GeHf2Pt in P2_1/m, +1.5% biaxial strain in (001), no Poisson relaxation by HSE06 -> density of states within about 0.2 eV of the Fermi energy 0.449 states/eV per atom, strain energy 9.888 meV atom⁻¹, average of the two in-plane principal stresses (tension taken as positive) 5.351 GPa
As2CdNa4 in R-3m, biaxially strained by +1.2% in the (0001) plane by evGW0@r2SCAN -> calculated smallest valence-to-conduction band gap at the same k-point 1.569 eV
Sn2Ti in Fddd by HSE06 -> average volume per atom 22.2 Å³/atom
Ge2MnNiSr in I-4m2, biaxially strained by -1.5% in the (110) plane by PBEsol -> strain perpendicular to the (110) plane 1.406 %
IrNi3Cu4 in Cmm2 by MACE-MPA-0 (machine-learned potential) -> heat of formation 0.07 eV/atom
Hf4MnTa4Ti7 in P-43m, constrained to the Hf4Ta4MnRu7 lattice by PBEsol -> density of states within about 0.4 eV of the Fermi energy 1.497 states/eV per atom
chromium diboride in R-3m, biaxially strained by +1.2% in the (10-10) plane by r2SCAN -> density of states within about 0.2 eV of the Fermi energy 0.381 states/eV per atom, strain energy 4.979 meV atom⁻¹, average of the two in-plane principal stresses (tension taken as positive) 8.462 GPa
V4CrSe4 in I4/m by HSE06 -> calculated smallest valence-to-conduction band gap at the same k-point 1.026 eV
Mg6TiO8 in Fm-3m by PBEsol+U -> calculated smallest valence-to-conduction band gap at the same k-point 4.162 eV
C5Si2Ti2V in P3m1 by r2SCAN -> density of states within about 0.2 eV of the Fermi energy 0.370 states/eV per atom, spin polarization around the Fermi energy 57.75 %, VRH shear modulus G 72.70 GPa, Young's modulus (Voigt–Reuss–Hill average) 193.5 GPa, single-crystal elastic constant C11 340.3 GPa, single-crystal elastic constant C12 125.8 GPa
CaAlGe in P-6m2 by r2SCAN -> average volume per atom 22.9 Å³/atom
Pt3Ti5 in P-4m2 by EAM (force field) -> lowest optical phonon frequency at Γ (imaginary shown as negative) 60.20 1/cm
K3Mg2F7 in I4/mmm, -3% biaxial strain in the (001) plane by HSE06+BSE -> EB of the lowest-lying direct exciton 2.018 eV, lowest dipole-allowed exciton energy 7.483 eV, index of refraction n at a wavelength of 589 nm accounting for electron-hole attraction 1.474
Hf2VS6 in R-3, at 2 GPa by LDA -> calculated bandgap energy 0.00 eV
GaRu3 in Fm-3m by PBEsol -> K0 267 GPa
AuNb2 in I4/mcm by revTPSS -> reflectivity R(λ = 589 nm) 59.04 %, index of refraction n for 589 nm light 3.245, 589 nm extinction coefficient 3.697, index of refraction n for 193 nm light 1.663, 193 nm extinction coefficient 1.670
CdI2-type hafnium diselenide, under +1.12% shear between [11-20] and [1-100] by GW (G₀W₀@HSE06) -> calculated smallest valence-to-conduction band gap at the same k-point 2.522 eV; vs observed: unstrained HfSe2 (1T, P-3m1): smallest direct gap = 2.02 eV (reflectivity)
Ca5MgTe5S in Cm, +0.75% biaxial strain in the (100) plane by r2SCAN -> direction-averaged hole mass mh (harmonic mean) 0.434 mₑ, strain energy 0.771 meV atom⁻¹, average of the two in-plane principal stresses (tension taken as positive) 0.581 GPa
CaCuO2 in Cmmm, under an applied pressure of 4 GPa by r2SCAN -> d_max from Ca to its first coordination shell 2.503 Å, volume change -3.022 %
Nb4Zn in Fmmm, constrained to the Nb4Au lattice by r2SCAN -> mean distance to the closest neighbouring atom 2.794 Å, average Zn-site bond length (14 nearest neighbors) 2.996 Å
Al4NbNi2Ti in Pmm2 by r2SCAN -> heat of formation -0.37 eV/atom
Ge2Bi2S5 in P-3m1 by optPBE-vdW -> calculated bandgap energy 0.75 eV
As4IrRh3Zr4 in P-43m by PBEsol -> lowest optical phonon frequency at Γ (imaginary shown as negative) 120.4 1/cm, ne − no 0.000
strontium pyrotantalate in Cmc2_1, +3% biaxial strain in (001), no Poisson relaxation by M06-SX -> calculated bandgap energy 4.87 eV; vs observed: unstrained Sr2Ta2O7 (Cmcm): band gap = 4.5 eV
Bi8PdRh2Zn in Fmmm by PET-OMAD-S (machine-learned potential) -> average volume per atom 25.5 Å³/atom
ZnWO4 in P2/c, +1% uniaxial strain along [001] by SevenNet-0 (machine-learned potential) -> average volume per atom 11.6 Å³/atom; vs observed: unstrained ZnWO4 (P2/c): volume = 11.07 Å³/atom (293 K, diffraction)
FeSe in P63/mmc by PBEsol -> density of states within about 0.2 eV of the Fermi energy 1.065 states/eV per atom, Fermi velocity averaged over the Fermi surface 2.733 10⁵ m/s, spin polarization around the Fermi energy -37.40 %, maximum atom-resolved spin moment 1.814 μB
MoNa3O4 in I-42m by PBEsol (remark: doubtful: the gap is so narrow that the bands may be inverted) -> direction-averaged hole mass mh (harmonic mean) 4.029 mₑ
AsCdInTe in R3m by r2SCAN -> average volume per atom 31.7 Å³/atom
Ag4Pt3 in Imm2 by PBEsol -> heat of formation 0.03 eV/atom
IrNi4Ag in P3m1 by r2SCAN -> heat of formation 0.20 eV/atom
Ba2BiPZn in Cmc2_1 by PBEsol -> heat of formation -0.81 eV/atom